First-principles data

Crystal, Symmetry, System, Method, Remark, Result, experiment
Ba2SnTiO6, P4/mmm, +3% biaxial strain in the (110) plane, rigid-ion Morse (force field), -, volume per atom 13.9 Å3/atom, -
Ge5SiN8, F-43m, +4.5% uniaxial strain along [111], PET-OMat-S (machine-learned potential), -, strain energy per atom 29.97 meV atom⁻¹; longitudinal stress in uniaxial tension (+) or compression (−) 20.80 GPa, -
Cr3TaCN3, P3m1, +1.6% uniaxial strain along [0001], r2SCAN, -, electronic DOS in a window of about ±0.2 eV centered on the Fermi energy 0.395 states/eV per atom; strain energy per atom 5.091 meV atom⁻¹; longitudinal stress in uniaxial tension (+) or compression (−) 11.38 GPa, -
ZrPtGe, F-43m, -, PBE, -, lowest optical phonon frequency at Γ (imaginary shown as negative) 179.8 cm-1, -
SrCaRu2O6, I-42m, +1.5% uniaxial strain along [100], PBE, -, total magnetic moment per atom 0.38 μ_B/atom, -
Zn2SeTe, R3m, "+1.5% biaxial strain in the (0001) plane, other dimensions held", PBEsol, without LO-TO splitting, highest phonon wavenumber at q = 0 (without LO–TO splitting) 206 cm-1, -
Sc2TaNbO8, Pnc2, -, MACE-MPA-0 (machine-learned potential), -, "Hill-averaged shear modulus GH 94.80 GPa; modulus of elasticity (Hill average) 243.0 GPa; Poisson's ratio νH in the Hill approximation 0.282; polycrystalline P-wave velocity 7.384 km s⁻¹; speed of sound (shear waves, polycrystal) 4.070 km s⁻¹; Debye temperature derived from elastic moduli 591.6 K", -
Mo6PtAl, Pm-3, -1% uniaxial strain along [001], PBEsol, doubtful, electronic DOS in a window of about ±0.2 eV centered on the Fermi energy 0.602 states/eV per atom, -
In3P2As, P3m1, -, PBE0, -, calculated bandgap 1.67 eV, -
W3Ti2Si4, C2/m, on the lattice of W3Zr2Si4, r2SCAN, -, mean nearest-neighbour distance 2.620 angstrom; avg. NN distance at the Ti site (14 neighbors) 2.916 angstrom, -
Ta6NbC7, Immm, -2% biaxial strain in the (010) plane, r2SCAN, doubtful, strain energy per atom 25.66 meV atom⁻¹, -
CsCdF2I, Pmmm, -1% biaxial strain in the (001) plane, PBEsol, -, hole effective mass (harmonic mean over directions) 0.680 m_e, -
BaAl2SnO6, R3, -, MACE-MPA-0 (machine-learned potential), -, E_form -2.54 eV per atom, -
Ba2AgO6I, Fm-3m, -, MACE-MPA-0 (machine-learned potential), -, volume per atom 15.9 Å3/atom, -
Pb, Fd-3m, at 1.5 GPa, PET-OMAD-S (machine-learned potential), -, volume per atom 39.5 Å3/atom, Pb (Fm-3m) at ambient pressure: volume = 30.33 Å³/atom (diffraction)
SnTiN2, R-3m, at 10 GPa, LDA, -, electronic DOS in a window of about ±0.2 eV centered on the Fermi energy 0.173 states/eV per atom; avg. Fermi velocity vF 2.752 10⁵ m/s, -
In2Ga3Al3N8, Pm, -, LDA, doubtful: it includes the strain energy of another functional's geometry, E_form -0.94 eV per atom, -
Ni4GeSi, P-6m2, at 2.5 GPa, PBEsol, -, a 3.910 angstrom; c 4.944 angstrom; volumetric mass density 8.512 g/cm3; mean nearest-neighbour distance 2.315 angstrom; distance from germanium to the closest atom in its first coordination shell 2.257 angstrom; longest Ge bond length in the first coordination shell 2.584 angstrom, -
InB3N4, P-43m, -, PBE, -, conduction-band effective mass 0.89 m_e, -
KBiF6, P4_2/mcm, -, PBE, doubtful: it includes the strain energy of another functional's geometry, E_form -2.19 eV per atom, -
Cd4Te3Se, P-43m, on the lattice of Hg4Te3Se, PBEsol, -, hole effective mass (harmonic mean over directions) 0.120 m_e, -
InAlPBi, R3m, -, MACE-MPA-0 (machine-learned potential), -, volume per atom 29.5 Å3/atom, -
rhombohedral BaTiO3, R3m, "+3% biaxial strain in the (0001) plane, other dimensions held", PBE0, -, calculated minimum direct band gap 5.284 eV, "unstrained BaTiO3 (tetragonal, P4mm): smallest direct gap = 3.13 eV (single crystal, 298 K, from k^2 extrapolation, optical absorption edge)"
Sr3Al3Si2TaO14, P321, on the lattice of Sr3Ga3Si2TaO14, SevenNet-l3i5+D3(BJ) (machine-learned potential), -, "elastic stiffness coefficient c44 54.15 GPa; Poisson's ratio νH in the Hill approximation 0.263; polycrystalline P-wave velocity 5.961 km s⁻¹; speed of sound (shear waves, polycrystal) 3.382 km s⁻¹; Debye temperature derived from elastic moduli 472.1 K", -